Computed values

HISS gives the (110) surface of Ta5W (P4/mmm) (9.2 Å film) (remark: doubtful) a near-Fermi-level density of states (DOS, window half-width ≈ 0.2 eV) of 0.614 states/eV per atom.
LDA gives a sheet of Zr<sub>3</sub>VTe<sub>8</sub> (R-3m) (2 monolayers) a magnetic moment per atom of 0.13 μ_B/atom.
r²SCAN gives Ni<sub>2</sub>Cu<sub>3</sub>Al<sub>5</sub> (Cm) a lattice parameter a of 11.81 Å, a b of 4.000 Å, a cell length c of 6.681 Å, a ρ of 5.569 g cm⁻³, an average nearest-neighbor distance of 2.429 Å and a β angle of the conventional unit cell of 123.2 °.
Stillinger-Weber (force field) predicts that Cd4ZnS5 (Imm2) has a bulk modulus K of 63 GPa.
optB88-vdW gives D022 TiAl<sub>3</sub> a near-Fermi-level density of states (DOS, window half-width ≈ 0.4 eV) of 0.460 states/eV per atom.
EV93 gives a manganese atom occupying a titanium lattice site in CsCl-type TiRu (x_Mn = 25%) a near-Fermi-level density of states (DOS, window half-width ≈ 0.4 eV) of 0.450 states/eV per atom, a near-E<sub>F</sub> spin polarization of 42.89 %, a cell spin magnetic moment of 3.34 μ_B and a maximum local spin moment of 3.263 μ_B.
r²SCAN gives a neutral Co-on-Ti antisite in Ti2CoNi2Si4 (P-3m1) (36-atom cell, from the pure elements) a formation energy of 1.45 eV.
GGA-PBEsol predicts that ScPd<sub>2</sub>In<sub>2</sub> (P-3m1) has a near-Fermi-level density of states (DOS, window half-width ≈ 0.4 eV) of 0.365 states/eV per atom.
HSE predicts that Pb<sub>6</sub>STe<sub>5</sub>(10-10) (P-3m1) (t<sub>film</sub> = 11.7 Å) has a VBM depth below vacuum of 4.90 eV.
r²SCAN predicts that a neutral Na-on-Ir antisite in NaBaIrH6 (F-43m) (72-atom cell, from the pure elements) has a formation energy of 8.31 eV.
r²SCAN gives a beryllium atom occupying an iridium lattice site in IrO<sub>2</sub> (P4<sub>2</sub>/mnm) (1/8 substitution) a lattice parameter a of 4.456 Å, a cell length c of 3.101 Å, an average distance from the dopant site to its 6 nearest neighbors of 1.890 Å and a ΔV<sub>atom</sub>/V<sub>atom</sub> of -3.311 %.
When SnO (P4/nmm) is measured, the volume is 17.48 Å³/atom (diffraction). rev-vdW-DF2 gives alpha-SnO a cell volume per atom of 17.9 Å³ per atom.
r²SCAN predicts that SrTa<sub>2</sub>Nb<sub>2</sub>O<sub>6</sub> (P4/mmm) has a near-Fermi-level density of states (DOS, window half-width ≈ 0.4 eV) of 0.211 states/eV per atom.
r²SCAN predicts that Mg<sub>2</sub>C(111) (Fm-3m) (t<sub>film</sub> = 9.4 Å) has a VBM depth below vacuum of 2.98 eV.
HSEsol gives S substituting for Se in Cu2HgSnSeTe3 (Cm) (1 in 4) a near-Fermi-level density of states (DOS, window half-width ≈ 0.4 eV) of 0.043 states/eV per atom.
PET-OMat-S (machine-learned potential) predicts that Mg<sub>4</sub>PdZn<sub>2</sub> (R-3m) (remark: without LO-TO splitting) has a highest Γ-point phonon frequency of 257 cm^-1.